BEEF-vdW predicts that high-pressure δ-vanadia has a formation energy of -2.24 eV per atom. Experimentally, V2O5 (Pmmn) has a formation enthalpy of -1551 kJ/mol (powder, 298 K, standard enthalpy quoted from the CRC Handbook).
PBEsol predicts that Al3Ge (Fm-3m) has a formation energy of 0.14 eV per atom.
r2SCAN-L gives Nb4InC2Te (P-6m2) a formation energy of -0.44 eV per atom.
r2SCAN predicts that La$_{2}$MgScNi$_{4}$Ga$_{4}$ (C2/m, no. 12) has a formation energy of -0.55 eV per atom.
PBEsol gives Sn$_{2}$BO$_{3}$Br (P321, no. 150) a formation energy of -1.68 eV per atom.
SevenNet-l3i5 (machine-learned potential) predicts that WPt5Al4 (P4/mmm) has a formation energy of -0.82 eV per atom.
RPA@r2SCAN gives AgInGeO$_{4}$ (I$\bar{4}$, no. 82) (remark: doubtful: it includes the strain energy of another functional's geometry) a formation energy of -1.40 eV per atom.
PET-MAD-S 1.6 (machine-learned potential) gives Cu$_{2}$MgSiSe$_{2}$Te$_{2}$ (C2, no. 5) a formation energy of -0.49 eV per atom.